KNbF6 (space group R-3) by DFT-PBE → total magnetic moment per atom 0.00 μB per atom
calcite-type GaBO3 by DD-RSH-CAM with spin-orbit coupling → computed energy band gap 7.99 eV
Cu3VO4 (space group C2/c) by DFT-r2SCAN → density ρ 5.55 g/cm3, signed distance to the hull of all other phases (positive above) 26 meV atom⁻¹, atomization energy per atom 4.83 eV/atom
Zr4CrSi3 (space group I4/mcm) by DFT-PBE → cell volume per atom 17.4 Å^3/atom
Sc5NiSi2 (space group Amm2, No. 38) by DFT-r2SCAN → E_f -0.59 eV/atom
KRh(CN)2 (space group Amm2, No. 38) by DFT-r2SCAN → cell volume per atom 16.7 Å^3/atom
HgAl2O4 (space group C2/m) by DD-r2SCANH with spin-orbit coupling → computed energy band gap 5.19 eV
CaMgPb (space group F-43m, No. 216) by DFT-r2SCAN → density ρ 4.87 g/cm3, signed distance to the hull of all other phases (positive above) 81 meV atom⁻¹, atomization energy per atom 2.70 eV/atom
KAu3Se2 (space group C2/m, No. 12) by DFT-r2SCAN → E_f -0.44 eV/atom
SmNiAs (space group P63/mmc, No. 194) by DFT-PBE → cell volume per atom 19.2 Å^3/atom
Nb6AuCd (space group R-3m, No. 166), no spin by DFT-r2SCAN → shear modulus of elasticity 60 GPa, Young's modulus of elasticity 162 GPa
LiCo2F6 (space group P42nm, No. 102) by r2SCAN+U → computed energy band gap 0.90 eV
ordered Na0.5Li0.5AgS (space group P-4m2, No. 115) by DFT-HSE06 → computed direct band gap 1.42 eV, density ρ 4.43 g/cm3
NbSe2Cl2 (space group P-1, No. 2) by r2SCAN+rVV10 → cell volume per atom 23.8 Å^3/atom [experiment: volume 23.68 Å³/atom (diffraction)]
Na3CaZnFe3O8 (space group P-4, No. 81) by DFT-r2SCAN → cell volume per atom 13.5 Å^3/atom
CsLuS2 (space group P63/mmc, No. 194) by DFT-PBE → density ρ 5.48 g/cm3, signed distance to the hull of all other phases (positive above) -107 meV atom⁻¹, atomization energy per atom 4.55 eV/atom